Simulation summary

When tetragonal BeAg2SnTe4 in I-4 is calculated with SOGGA, the theoretical energy gap is 0.34 eV. When rhombohedral Cs2K2CdP2 in R-3m is calculated with DD-r2SCANH, the theoretical energy gap is 1.88 eV. In experiments on unstrained AlAs (cubic, F-43m), the band gap is 2.16 eV (indirect). When zinc-blende aluminium arsenide (under biaxial strain of -0.75% in the (110) plane) is calculated with PBEsol, the theoretical energy gap is 1.25 eV. We ran DD-r2SCANH+SOC on rhombohedral CaMgAsCl in R-3m and found that its theoretical energy gap is 3.29 eV. When Sn2PtS3Se3 in P3m1 (at 2 GPa) is calculated with HSE06+D3(BJ), the theoretical energy gap is 0.57 eV. When orthorhombic GeSi5C2 in Pmm2 (under uniaxial strain of +1.2% in the [100] direction) is calculated with HISS (remark: doubtful), the theoretical energy gap is 0.55 eV. Experiment gives unstrained CdS (hexagonal, P63mc) a band gap of 2.53 eV. We ran HSE06 on rock-salt CdS in Fm-3m (+0.5% uniaxial strain along [111]) and found that its theoretical energy gap is 0.95 eV. We ran M05 on rhombohedral Y3Ag4InO8 in R-3m and found that its theoretical energy gap is 4.27 eV. When Fr2Rb6Te3Se in Fmm2 is calculated with HSE06, the theoretical energy gap is 2.33 eV. We ran PBEsol on CaZnSSe in Pmm2 and found that its theoretical energy gap is 1.52 eV. When Cs2Na3LiF6 in C2 is calculated with DD-r2SCANH, the theoretical energy gap is 11.53 eV. When B2AsSb in R3m (+1.5% uniaxial strain along [1-100]) is calculated with PBEsol, the theoretical energy gap is 0.50 eV. When orthorhombic MoCuAl in Imma is calculated with r2SCAN, the theoretical energy gap is 0.00 eV. In experiments on unstrained LiTaO3 (R3c), the band gap is 4.7 eV. We ran SCAN0 on LiNbO3-type lithium metatantalate (under biaxial strain of +1.6% in the (10-10) plane) and found that its theoretical energy gap is 6.29 eV. We ran HSE06 on tetragonal Ag2Cu5 in I4/mmm and found that its theoretical energy gap is 0.00 eV. We ran HSE06 on tetragonal Al4AsS3 in I4/mmm (under uniaxial strain of +2.4% in the [001] direction) and found that its theoretical energy gap is 0.00 eV. When CdMg2S3 in Cc is calculated with HSE06, the theoretical energy gap is 3.59 eV. We ran r2SCAN+SOC on hexagonal Hf4AlPC2 in P-6m2 and found that its theoretical energy gap is 0.00 eV. We ran LDA on Ge3Si11 in R3m (+2.4% uniaxial strain along [1-100]) and found that its theoretical energy gap is 0.29 eV. Measurements on MgTe (F-43m) at ambient pressure find a band gap of 3.6 eV. When tetragonal magnesium telluride in P42/mnm (1.5 GPa) is calculated with LDA, the theoretical energy gap is 2.48 eV. When tetragonal Cs2Ca2AsP in P4mm is calculated with r2SCAN, the theoretical energy gap is 1.94 eV. When rhombohedral RbCrF6 in R-3 (under biaxial strain of -2.4% in the (0001) plane) is calculated with GW (G0W0 from r2SCAN), the theoretical energy gap is 3.15 eV. When hexagonal SrIrAs in P63/mmc is calculated with r2SCAN, the theoretical energy gap is 0.00 eV. When L12 Fe3Ga (under biaxial strain of +2% in the (001) plane) is calculated with HSE06, the theoretical energy gap is 0.00 eV.